{"compound": "InScS3", "system": "2D sheet", "method": "DFT-LDA", "electron affinity [eV]": 4.9}
{"compound": "PtFeTa4(101) surface", "space_group": "P4/mcc, #124", "system": "film thickness 5.9 Å", "method": "r²SCAN", "mean distance to the nearest neighbour [Å]": 2.502, "distance between the film's outermost nuclei [Å]": 4.344, "shortest distance between two atoms [Å]": 2.315}
{"compound": "Eu3Bi2S4F4", "space_group": "I4/mmm", "system": "sheet, 1 layer", "method": "HSE06+D3(BJ)", "spin polarisation near the Fermi level [%]": 75.65, "largest spin moment on one atom [μB]": 6.875}
{"compound": "AlTi8C4", "space_group": "C2/m, #12", "system": "neutral point defect H_i, 26-site supercell, all Δμ = 0 relative to the elemental phases", "method": "HSE", "remark": "doubtful: it includes the strain energy of another functional's geometry", "formation energy [eV]": -0.6}
{"compound": "Co5Cr(100) surface", "space_group": "C2/m, #12", "system": "film thickness 7.3 Å", "method": "r²SCAN", "net magnetic moment [μB per atom]": 1.6}
{"compound": "Mg4YCu2", "space_group": "R-3m", "method": "r2SCAN+SOC", "calculated band gap [eV]": 0.0}
{"compound": "HfZrNb2Sn2", "space_group": "I4mm", "system": "(100) surface, 8.0 Å film", "method": "GGA-PBEsol", "calculated band gap [eV]": 0.0}
{"compound": "Hf2TiCu4Si4", "space_group": "C2/m", "system": "neutral Ti-on-Cu antisite, 33-atom cell", "method": "r2SCAN+SOC", "density of states within about 0.4 eV of the Fermi level [states/eV per atom]": 0.419}
{"compound": "CrMg3N4", "space_group": "Pmn21, #31", "method": "TASK", "calculated widest gap near the Fermi level [eV]": 2.284, "calculated gap between filled and empty levels [eV]": 2.284}
{"compound": "Os2U", "space_group": "P63/mmc, #194", "method": "GGA-PBEsol", "volume [Å³ per atom]": 17, "expt.": "Os2U (Fd-3m): volume 17.68 Å³/atom (diffraction)"}
{"compound": "Al2CO", "space_group": "P-4m2", "system": "N substituting for C, 1 in 8", "method": "HSE", "calculated widest gap near the Fermi level [eV]": 1.415, "calculated gap between filled and empty levels [eV]": 0.000}
{"compound": "ordered Hf0.5Ti0.5Ge0.25Si1.75", "space_group": "C2, #5", "system": "point defect Al_Ge, 1 out of 4", "method": "rev-vdW-DF2", "density of states within about 0.4 eV of the Fermi level [states/eV per atom]": 0.358}